DFT results

According to rigid-ion Morse (force field), K2NiF4-type Ca2SiO4 has a V/N of 11.0 Å³/atom. As measured, Ca2SiO4 (P21/c) has a volume of 12.24 Å³/atom (diffraction). According to rVV10, SnB2O3H2 [P31m] (on the lattice of SnB2O3F2) has a computed VBM–CBM gap of 2.55 eV. According to N12-SX, Bi2BaB2O7 [#155] has a computed VBM–CBM gap of 3.84 eV. According to DFT-r2SCAN, CdLaMg4 [#123] has a lowest optical-branch frequency at the BZ center (negative for an imaginary mode) of 65.71 cm-1. At the DFT-HSE06 level, RbNa2P [R-3m] (on the lattice of RbNa2As) shows a computed VBM–CBM gap of 0.70 eV. At the DFT (LDA) level, HfPdAl2 [P4/mmm] shows an electronic DOS in a window of about ±0.2 eV centered on the Fermi energy of 0.422 states/eV per atom and an average vF of 6.047 10⁵ m/s. At the DFT-HSE06 level, Zn2CdSe3 [#156] shows a computed VBM–CBM gap of 1.79 eV. According to DFT-r2SCAN, PdCuAs [#129] has a ΔEf of -0.14 eV atom⁻¹. According to DFT (LDA), K2Li2TiS4 [C222] has a V/N of 22.0 Å³/atom. At the DFT-HSE06 level, CuAgCa2S4 [#12] shows a bulk modulus B of 54 GPa. At the DFT-r2SCAN level, Al5Rh4Ir [#83] shows an electronic DOS in a window of about ±0.2 eV centered on the Fermi energy of 0.259 states/eV per atom. According to DFT-HSE06, ZnAuNiSr [#160] has a computed VBM–CBM gap of 0.00 eV.